DFT-PBEsol gives AlBP2 (space group P-4m2, tetragonal) (at 4 gigapascals) a cell volume per atom of 15 A^3/atom.

DFT-PBEsol predicts that FeB (space group Cmcm, orthorhombic) ((001) biaxial strain, ε = -1.2%) has a cell volume per atom of 8 A^3/atom. Experiment gives unstrained FeB (Pnma) a volume of 8.23 Å³/atom (300 K, diffraction).

optPBE-vdW predicts that CaMg2P2O8 (space group P-3) has a cell volume per atom of 14 A^3/atom.

HSEsol+SOC gives Ni2AuCd (space group P4/mmm, tetragonal) (uniaxial [100] strain of +1%) a cell volume per atom of 14 A^3/atom.

DFT (LDA) predicts that RbAlSi (space group P63/mmc) has a cell volume per atom of 29 A^3/atom.

DFT-PBEsol gives ordered AlP0.5Sb0.5 (space group R3m, rhombohedral) (at 2 gigapascals) a cell volume per atom of 24 A^3/atom.

MS1 gives La2GaSn2Ge (space group P-6m2, hexagonal) a cell volume per atom of 26 A^3/atom.

DFT-PBEsol predicts that ordered Mg0.25Zn0.75O (space group P3m1, trigonal) (uniaxial [0001] strain of +1.5%) has a cell volume per atom of 12 A^3/atom.

DFT-r2SCAN predicts that MgLa2SiO6 (space group I4/m) has a cell volume per atom of 11 A^3/atom.

MACE-MPA-0 (machine-learned potential) predicts that Mn2CoAl (space group P4mm, tetragonal) has a cell volume per atom of 11 A^3/atom.

PET-MAD-S 1.6 (machine-learned potential) gives Cs2PbCl2At2 (space group I4/mmm, tetragonal) (at 1.5 gigapascals) a cell volume per atom of 42 A^3/atom.

vdW-DF2 gives scheelite ScVO4 ((001) biaxial strain, ε = -1.5%) a cell volume per atom of 11 A^3/atom. As measured, unstrained ScVO4 (I41/amd) has a volume of 11.72 Å³/atom (diffraction).